C (C2/m), ε_[100] = +0.5%, uniaxial | r²SCAN | CBM effective mass 0.43 mₑ [lab value: unstrained C (diamond, Fd-3m): electron mass = 0.386 m_e (single crystal, conductivity, time-resolved cyclotron resonance)]
YbIn2O4 (C2/m), +3% shear deformation between [0001] and [1-100] | GGA-PBEsol (remark: doubtful: it relaxed to a cell whose proportions differ from the given one's by over 8%) | CBM effective mass 0.20 mₑ
RbZn2I5 (C2) | GGA-PBEsol | CBM effective mass 0.31 mₑ
Nb2Ir2GaBi (I-42d) | vdW-DF2 (remark: doubtful) | CBM effective mass 0.28 mₑ
PbFBr (C2/m) | TASK | CBM effective mass 0.71 mₑ
PbCd2SeTe2 (P3m1), at 1 GPa | SCAN+rVV10 (remark: doubtful) | CBM effective mass 0.68 mₑ
Ga3Se2S (P3m1), +0.75% (0001) biaxial strain | PBEsol+D3(BJ) | CBM effective mass 0.13 mₑ
TeAsI (P21/m), -1.2% (100) biaxial strain | r2SCAN+D3(BJ) | CBM effective mass 0.24 mₑ
Mg5ZnSe3Te3 (P3m1), +0.75% (11-20) biaxial strain | r²SCAN | CBM effective mass 0.20 mₑ
O (C2/m), under 3 GPa pressure | TASK (remark: doubtful) | CBM effective mass 1.54 mₑ
Nb2SbO7F (Cmmm), +1.5% (001) biaxial strain | HSE | CBM effective mass 0.32 mₑ
Bi2S3 (P31c), +0.8% (0001) biaxial strain | r²SCAN | CBM effective mass 0.26 mₑ [lab value: Bi2S3 (Pnma): electron mass = 0.76 m_e (polycrystal, 3.4e+19 carriers per cm³, 295 K)]
beta-Li3TaO4 (C2/c), ε_[001] = +2%, uniaxial | r²SCAN (remark: doubtful) | CBM effective mass 1.72 mₑ
AlPS2Se2 (P1) | DFT-LDA | CBM effective mass 0.65 mₑ
1T-HfS2 (P-3m1) | HSE06+D3 | CBM effective mass 0.59 mₑ
Cu2TiF6 (P-31m) | GGA-PBEsol (remark: doubtful) | CBM effective mass 3.19 mₑ